DFT results

Ba3N in P6_3/mcm, No. 193 / r2SCAN+rVV10 / atomic volume 44.8 Å3/atom
In4CdSb4Se in R3m, No. 160 / hybrid DFT (HSE06) / atomic volume 34.0 Å3/atom
RhCu8Ag16P7Se32 in P1, No. 1 / DFT (r2SCAN) / atomic volume 22.9 Å3/atom
SbAs3Te6 in Cm / r2SCANh / atomic volume 32.0 Å3/atom
RhZnNa2O4 in P2/c, No. 13 / hybrid DFT (HSE06) / atomic volume 10.8 Å3/atom
Mn2DySiC in Cmcm, No. 63 / DFT (r2SCAN) / atomic volume 14.0 Å3/atom
Ag2ZnSnTeS3 in Cm / r2SCAN+rVV10 / atomic volume 24.4 Å3/atom
Sc2SrO in R-3m, No. 166 / DFT (r2SCAN) / atomic volume 21.5 Å3/atom
Pt2Al in Pnma / DFT (r2SCAN) / atomic volume 14.6 Å3/atom
La6Au8Zn3 in Pm, no spin / DFT (r2SCAN) / atomic volume 24.7 Å3/atom
NiCaSi3 in Cmmm, No. 65 / DFT (r2SCAN) / atomic volume 16.6 Å3/atom
zinc blende MgTe / DFT (r2SCAN) / atomic volume 33.8 Å3/atom; vs observed: MgTe (P63mc): volume = 33.00 Å³/atom (diffraction)
Sr7Pb3N2 in Cmmm / DFT (r2SCAN) / atomic volume 29.6 Å3/atom
ordered Mg1.5Hg0.5Rh in C2/m, No. 12 / DFT (r2SCAN) / atomic volume 16.1 Å3/atom
BiSn in Fm-3m, No. 225 / DFT (r2SCAN) / atomic volume 31.4 Å3/atom
Bi2Ca3O in Cmcm, No. 63 / DFT (r2SCAN) / atomic volume 26.8 Å3/atom
Bi3InTe6 in R3m / r2SCANh / atomic volume 35.2 Å3/atom
Cu15LiCs16Se16 in C2/m, No. 12 / HSEsol / atomic volume 32.5 Å3/atom
Ti4Cs2O9 in C2/m, No. 12 / DFT (r2SCAN) / atomic volume 15.0 Å3/atom
MgSeO4 in Cmcm, No. 63, no spin / DFT (r2SCAN) / atomic volume 12.1 Å3/atom
SnAg2Cs2Te4 in C222, No. 21 / r2SCAN+rVV10 / atomic volume 37.4 Å3/atom
Cu2YP2 in P-3m1, No. 164 / DFT (r2SCAN) / atomic volume 16.8 Å3/atom
Ni2La3B2N3 in I4/mmm, No. 139 / DFT (r2SCAN) / atomic volume 14.1 Å3/atom; vs observed: volume = 14.38 Å³/atom (diffraction)
ordered Ga0.25Al1.75Te4O11 in P1, No. 1 / r2SCANh / atomic volume 14.3 Å3/atom
ordered Bi2Te1.5S1.5 in R3m, No. 160 / vdW-DF3-opt2 / atomic volume 30.0 Å3/atom
IrBa4O6 in R-3c, No. 167 / r2SCAN+rVV10 / atomic volume 17.1 Å3/atom
Ga2Cu4Sr in I4/mmm, No. 139 / DFT (r2SCAN) / atomic volume 15.7 Å3/atom
PbAg2Se3 in Cc, No. 9 / r2SCAN+rVV10 / atomic volume 27.6 Å3/atom
SnNa2F6 in P4_2/mnm, No. 136 / hybrid DFT (HSE06) / atomic volume 14.7 Å3/atom
BiDyBa2O6 in Fm-3m, No. 225 / DFT (r2SCAN) / atomic volume 15.9 Å3/atom; vs observed: volume = 15.81 Å³/atom (diffraction)
AgYTe2 in Cm, No. 8 / r2SCAN+rVV10 / atomic volume 30.6 Å3/atom
Zr3Ni5 in Cmcm / DFT (r2SCAN) / atomic volume 14.8 Å3/atom